Crystal	Space group	experiment	Functional	Volume [Å3/atom]
orthorhombic NaCuZrS3	Cmcm	-	r2SCAN	19.6
SrAg	Cmcm	SrAg (Pnma): volume = 31.64 Å³/atom (diffraction)	r2SCAN	31.6